First-principles data

trigonal C₅MoSn₄ [P3m1, no. 156] | PET-OMat-S (machine-learned potential) (remark: without LO-TO splitting) | ω_max(Γ): 636 cm-1
h-boron nitride [P6₃/mmc, no. 194] | HSE06@PBE | calculated E_g (direct): 4.851 eV; vs measured: BN (hexagonal (h-BN), P63/mmc): smallest direct gap 6.4 eV (film, 300 K, photocurrent spectroscopy)
monoclinic digallium tetrabromide [C2/m, no. 12], P = 6 GPa | HSE06 hybrid DFT | photon energy at which the absorption coefficient reaches 10 μm⁻¹: 4.056 eV | reflectance at 589 nm: 14.78 % | refractive index at 589 nm: 2.249 | Im(ñ) at 589 nm: 0.000 | refractive index at 193 nm: 2.255 | Im(ñ) at 193 nm: 1.080
tetragonal titanium tritelluride [P4/mmm, no. 123] | DFT-LDA | magnetic moment: 0.44 Bohr magnetons per atom
MgCrO3 [Cmcm] | r2SCAN meta-GGA | magnetic moment: 0.40 Bohr magnetons per atom
orthorhombic PtSbTa₅V [Pmm2, no. 25] | rev-vdW-DF2 | mean density of states in a window of roughly ±0.2 eV centred on E_F: 1.284 states/eV per atom | spin polarization near the Fermi level: 1.93 % | largest local spin magnetic moment μ_spin: 0.675 Bohr magnetons
orthorhombic AgPS [Pnma, no. 62] | PET-OMat-S (machine-learned potential) | heat of formation: -0.12 eV per atom
tetragonal GdNSc₂Zn [P4/mmm, no. 123], P = 10 GPa | HSE06 hybrid DFT | mean density of states in a window of roughly ±0.2 eV centred on E_F: 0.430 states/eV per atom | spin polarization near the Fermi level: -29.42 % | largest local spin magnetic moment μ_spin: 7.019 Bohr magnetons
TaMoNiAl9 [R3] | EAM (force field) (remark: doubtful: it relaxed to a cell whose proportions differ from the given one's by over 8%) | elastic stiffness constant C44: 19.26 GPa | Poisson's ratio (Hill): 0.334 | speed of sound (longitudinal, polycrystalline): 4.584 km s⁻¹ | transverse wave speed c_T in a polycrystalline solid: 2.290 km s⁻¹ | Θ_D (elastic): 301.3 K
monoclinic AgAuPd₈ [P2/m, no. 10] | DFT (PBEsol) | mean density of states in a window of roughly ±0.2 eV centred on E_F: 1.724 states/eV per atom | Hill-averaged shear modulus G_H: 50.82 GPa | E_Hill: 140.1 GPa | Poisson's ratio (Hill): 0.378 | speed of sound (longitudinal, polycrystalline): 4.499 km s⁻¹ | transverse wave speed c_T in a polycrystalline solid: 1.991 km s⁻¹
tetragonal AgLi₃Ni₄Sc₈ [I4/mmm, no. 139] | DFT (PBEsol) | atomic volume: 17.7 Å^3/atom
rhombohedral Al₂NiRu₄W [R3̄m, no. 166], (101̄0) in-plane biaxial strain of +2.4% | SOGGA | mean density of states in a window of roughly ±0.2 eV centred on E_F: 0.739 states/eV per atom
B19 PtTi [Pmma, no. 51], +4.5% [010] uniaxial strain, lateral dimensions fixed | r2SCAN meta-GGA | reflectance at 589 nm: 48.01 % | refractive index at 589 nm: 3.320 | Im(ñ) at 589 nm: 2.623 | refractive index at 193 nm: 1.429 | Im(ñ) at 193 nm: 2.432
L12 FePd₃, P = 2.5 GPa | DFT-LDA | magnetic moment: 1.06 Bohr magnetons per atom; vs measured: FePd3 (Cu3Au type (L1_2), Pm-3m) at ambient pressure: saturation moment per atom 0.975 μB
trigonal Fe₇Ni₂ [P3̄m1, no. 164], (0001) in-plane biaxial strain of +1.2% | DFT (PBEsol) | magnetic moment: 2.15 Bohr magnetons per atom
hexagonal Ge₄HfPd₆ [P6̄m2, no. 187] | DFT (PBEsol) | lowest zone-center optical phonon frequency (negative if imaginary): 57.45 cm-1
trirutile copper(II) tantalate | r2SCAN meta-GGA | largest local spin magnetic moment μ_spin: 0.693 Bohr magnetons
orthorhombic CdS₂Se₃Zn₄ [Imm2, no. 44], -3% biaxial strain in (100), no Poisson relaxation | HSE06 hybrid DFT | calculated E_g (direct): 2.489 eV | harmonic mean of the directional hole effective masses: 0.349 m0 | mean in-plane stress (negative in compression): -5.109 GPa
rhombohedral LiO₆OsP₂ [R3m, no. 160] | SevenNet-0 (machine-learned potential) | heat of formation: -1.38 eV per atom
trigonal mercury(II) selenide [P3₂21, no. 154], +0.8% [11̄00] uniaxial strain | DD-r2SCANH | calculated electronic band gap: 2.15 eV; vs measured: unstrained HgSe (F-43m): band gap 0.0 eV (zero-gap material)
In2Al6Sb5As3 [P3m1], -1.5% biaxial strain in the (0001) plane, other dimensions held | DFT (PBEsol) | reflectance at 589 nm: 39.43 % | refractive index at 589 nm: 4.336 | Im(ñ) at 589 nm: 0.398 | refractive index at 193 nm: 0.932 | Im(ñ) at 193 nm: 2.338
cubic Ir₇Zr [Fm3̄m, no. 225], -2% [110] uniaxial strain | DFT (PBEsol) | atomic volume: 14.5 Å^3/atom
B5P2AsSb2 [R3m], R3m order with 12% unlike pairs | r2SCAN meta-GGA | average electron effective mass: 0.33 m0
tetragonal Cd₅Sc₄Ti [P4/mmm, no. 123], (110) in-plane biaxial strain of +1% | DFT (PBEsol) | lattice parameter along the a axis: 3.458 Å | c-axis lattice parameter: 17.40 Å | theoretical density: 6.304 g/cc | ⟨d_NN⟩: 2.972 Å | minimum first-shell distance around Cd: 2.890 Å | distance from Cd to its farthest first-shell neighbor: 3.550 Å
CuAl2-type NiTa₂ | HSE06 hybrid DFT | calculated electronic band gap: 0.00 eV; vs measured: band gap 0 eV (C16, a metal, no gap)
monoclinic FeRuSe₆Sr₂ [C2/m, no. 12] | HSE12 (remark: not the ground state) | magnetic moment: 0.47 Bohr magnetons per atom
monoclinic Bi₆LaY₅ [C2/m, no. 12] | r2SCAN meta-GGA | lattice parameter along the a axis: 7.814 Å | lattice parameter b: 13.53 Å | c-axis lattice parameter: 7.817 Å | theoretical density: 7.830 g/cc | ⟨d_NN⟩: 3.158 Å | conventional unit cell angle β: 109.5 °
LiNbO3-type magnesium titanium trioxide, (0001) in-plane biaxial strain of -1% | AM05 | calculated E_g (direct): 3.684 eV; vs measured: unstrained MgTiO3 (R-3): band gap 3.7 eV (298 K)
monoclinic Al₂In₄NSb₅ [Pm, no. 6] | DFT (PBEsol) | atomic volume: 28.9 Å^3/atom
cubic GeNi₂Se₄ [Fd3̄m, no. 227] | r2SCAN meta-GGA (remark: doubtful) | Hill-averaged shear modulus G_H: 10.44 GPa | E_Hill: 29.98 GPa | Poisson's ratio (Hill): 0.436
trigonal Au₃CoSn₄ [P3̄m1, no. 164] | MACE-MPA-0 (machine-learned potential) | heat of formation: -0.14 eV per atom
tetragonal C₅Nb₂Si₃ [I4̄m2, no. 119], -3.6% biaxial strain in (001), no Poisson relaxation | TM | calculated electronic band gap: 0.00 eV